DFT results

Crystal; Symmetry; System; Theory; Remark; Workfunction [eV]; experiment
TiCuAl2; No. 31; (1 0 0) surface, d_slab = 8.2 Å; DFT-PBE; -; 4.30; -
CoPtSi4; No. 166; (11-20) surface, d_slab = 7.8 Å; DFT-PBE; -; 5.01; -
gallium(II) selenide; -; Br on the Se site (Br_Se) in a sheet, 1/18 substitution; DFT-PBE; doubtful; 3.77; -
Nb2W2Mo; No. 12; (1 0 0) surface, d_slab = 12.9 Å; DFT (LDA); -; 3.88; -
Mn2PdNi; -; (110)-oriented film, ca. 8 Å thick, in the ordered crystal's own setting, outermost Mn sites occupied by Co; DFT-PBEsol; -; 4.84; -
WMo6; No. 12; (1 0 0) surface, d_slab = 9.0 Å; DFT-PBE; -; 3.97; -
HfSTe; No. 12; ultrathin sheet, 1 ML; PBE+D3(BJ); -; 4.89; -
AgRu; P-6m2; (11-20) surface, 6.7 Å film; DFT-PBE; -; 4.31; -
B2 VMn; -; (1 1 0) surface, d_slab = 8.0 Å; DFT-PBEsol; doubtful; 4.88; -
theta-TaN; P-6m2; (11-20) surface, 13.3 Å film; r2SCAN+SOC; -; 4.58; TaN (phase not stated): work function 4.3 eV (film, approximate, gate metal)
LaGa2; -; (10-11)-oriented film, ~9 Å thick, outermost Ga replaced by Ag; DFT-PBEsol; -; 2.99; -
InGaSSe; -; Br on the S site (Br_S) in a sheet, 1/9 substitution; DFT-PBE; doubtful; 4.17; -
PtSn4; No. 68; (0 0 1) surface, d_slab = 13.1 Å; DFT (LDA); -; 4.42; PtSn4 (orthorhombic PtSn4, Ccce): work function 4.7 eV (film, (010) face, photoemission secondary electron cut-off)
ε-cobalt monosilicide; -; (0 0 1) surface, d_slab = 11.0 Å; DFT-PBEsol; -; 4.61; CoSi (P213): work function 4.87 eV (polycrystal)
WCo; No. 187; (11-20) surface, d_slab = 5.4 Å; DFT-PBE; -; 4.25; -
HfZrCu; I4mm; (100) surface, 4.7 Å film; DFT-PBE; -; 2.96; -
AuGaAl; -; (110) film, about 11 Å thick; r2SCAN+rVV10; -; 4.70; -
CaBAs; No. 12; (0 1 0) surface, d_slab = 3.6 Å; DFT-PBEsol; -; 4.71; -
L10 NiPt; -; (1 1 0) surface, d_slab = 15.4 Å; DFT (LDA); -; 5.35; -
NaBi; P4/mmm; (110) surface, 7.2 Å film; DFT-PBEsol; -; 3.78; -
VPtNi; Imm2; (100) surface, 6.6 Å film; DFT-PBEsol; -; 4.69; -
InAu2Bi; No. 187; (11-20) surface, d_slab = 8.8 Å; DFT-PBE; -; 4.22; -
Al3Ag; -; (111)-oriented film, ~9 Å thick, outermost Ag replaced by Ga; DFT-PBE; -; 3.91; -
ZrTi5N6; No. 12; (1 0 0) surface, d_slab = 6.4 Å; DFT-PBEsol; -; 3.07; -
AgCuZn3; P3m1; (11-20) surface, 6.4 Å film; DFT (LDA); -; 4.31; -
phosphorus; -; substitutional Zn dopant (Zn_P) in a sheet, 1/32 substitution; DFT-PBEsol; -; 5.65; -
pyrite-type iridium(IV) sulfide; -; (0 0 1) surface, d_slab = 11.3 Å; DFT-PBEsol; -; 5.11; -
strontium hexaboride; No. 221; (1 1 0) surface, d_slab = 8.9 Å; PBE+D3(BJ); -; 4.81; SrB6 (Pm-3m): work function 2.67 eV (Richardson constant 0.14 A/cm2K2)
rammelsbergite (nickel diarsenide); -; (0 1 0) surface, d_slab = 14.4 Å; DFT (LDA); -; 5.08; -
GeBiSbSe4; R3m; sheet, 2 layers; r2SCAN+rVV10; doubtful; 5.92; -
ZrHfSi2; P21/m; (010) surface, 3.8 Å film; DFT-r2SCAN; -; 3.94; -
CeLaTe6; No. 38; ultrathin sheet, 1 ML; PBE+D3; -; 4.77; -